Computed values

Task: estimate the PBE+D3(BJ) result for W2SSe3 [Pmn21] (-2.25% biaxial strain in the (001) plane).
Answer: calculated minimum direct energy gap 0.985 eV

Q: What does PBE give for wurtzite AlN [P6$_{3}$mc, No. 186] (-3% (11$\bar{2}$0) biaxial strain)?
A: The calculated minimum direct energy gap is 4.220 eV.
In experiments on unstrained AlN (wurtzite, P63mc), the band gap is 6.23 eV (direct).

Task: estimate the PBE0@PBE result for monoclinic Ge$_{2}$SiN$_{4}$ [P2$_{1}$/m, No. 11] (ε$_{biax}$ = -2.4% in the (010) plane, all other strains zero).
Answer: calculated minimum direct energy gap 5.399 eV

Task: estimate the PBE+D3(BJ) result for Sn3ZnO4 [Pmm2] (-2.25% biaxial strain in the (001) plane).
Answer: calculated minimum direct energy gap 1.534 eV

Q: What does GW (G0W0@PBE) give for Pb2BiTaO6 [R-3]?
A: The calculated minimum direct energy gap is 2.319 eV.

Q: What does PBEsol give for monoclinic As$_{2}$Sb$_{2}$SeTe$_{5}$ [Pm, No. 6] (-1% (001) biaxial strain) (remark: doubtful: the k-points may have missed a band edge, or a crossing of bands)?
A: The calculated minimum direct energy gap is 0.281 eV.

Q: What does r²SCAN give for rhombohedral LaLuCO [R3m, No. 160] (remark: doubtful: the gap is so narrow that the bands may be crossed or inverted)?
A: The calculated minimum direct energy gap is 0.095 eV.

Q: What does PBE give for h-WO$_{3}$ [P6/mmm, No. 191]?
A: The calculated minimum direct energy gap is 1.363 eV.
Measurements on WO3 (P21/c) find a smallest direct gap of 3.5 eV (direct optical gap, photoelectrochemical).

Q: What does HSEsol give for cubic BAs [F$\bar{4}$3m, No. 216] (lattice parameters set to BP values)?
A: The calculated minimum direct energy gap is 4.351 eV.
Experimentally, unstrained BAs (zinc blende, F-43m) has a smallest direct gap of 4.12 eV (300 K, spectroscopic ellipsometry).

Task: estimate the PBE result for orthorhombic Ba$_{4}$MgZnAs$_{4}$ [I222, No. 23] (-2.25% (001) biaxial strain).
Answer: calculated minimum direct energy gap 0.706 eV

Q: What does TASK give for WMoSe4 [P-6m2] (+1.6% biaxial strain in the (0001) plane)?
A: The calculated minimum direct energy gap is 1.309 eV.
Experimentally, unstrained WMoSe4 (alloy, P63/mmc) has a smallest direct gap of 1.6 eV (80 K, reflectance).

Task: estimate the GW (G0W0@PBE) result for 3C-GaP.
Answer: calculated minimum direct energy gap 2.333 eV
In the lab, it shows a smallest direct gap of 2.78 eV (zincblende, 300 K, at zone centre).

Q: What does PBE give for Ga3AlO6 [Cm] (-3% biaxial strain in the (001) plane)?
A: The calculated minimum direct energy gap is 2.992 eV.
As measured, Al0.5Ga1.5O3 (alloy, monoclinic beta, C2/m) has a band gap of 5.15 eV (film, XPS energy loss onset).

Task: estimate the HSE06 result for Ba3Si2 [P43212].
Answer: calculated minimum direct energy gap 0.936 eV

Q: What does r²SCAN give for HfSn3O8 [C222]?
A: The calculated minimum direct energy gap is 3.224 eV.

Task: estimate the HSE06 result for a sheet of BN (+1.6% biaxial strain in its plane).
Answer: calculated minimum direct energy gap 5.992 eV

Task: estimate the rev-vdW-DF2 result for tetragonal CdPbO$_{2}$ [P4mm, No. 99] (pressurized to 3 GPa).
Answer: calculated minimum direct energy gap 1.405 eV

Q: What does PBE0@PBE give for a sheet of GaTe (-0.5% biaxial strain in its plane)?
A: The calculated minimum direct energy gap is 2.748 eV.

Q: What does LDA give for monoclinic Na$_{4}$GeO$_{3}$ [Cc, No. 9]?
A: The calculated minimum direct energy gap is 2.141 eV.

Task: estimate the PBE+D4 result for rhombohedral MgCdZn$_{3}$Te$_{5}$ [R3m, No. 160].
Answer: calculated minimum direct energy gap 0.924 eV

Task: estimate the rSCAN result for Y2GeSiO7 [Cm] (+3% uniaxial strain along [001], other dimensions held).
Answer: calculated minimum direct energy gap 5.022 eV

Task: estimate the HSE06@PBE result for monoclinic CdZnCl$_{4}$ [C2/m, No. 12] (-1.2% (100) biaxial strain).
Answer: calculated minimum direct energy gap 5.215 eV

Q: What does HSE06 give for Cd2SeTe [P3m1] (+1.6% biaxial strain in the (0001) plane, other dimensions held)?
A: The calculated minimum direct energy gap is 1.125 eV.

Task: estimate the mBJ result for orthorhombic CdHg$_{2}$Zn$_{2}$S$_{5}$ [Imm2, No. 44] (-1.5% (010) biaxial strain).
Answer: calculated minimum direct energy gap 1.823 eV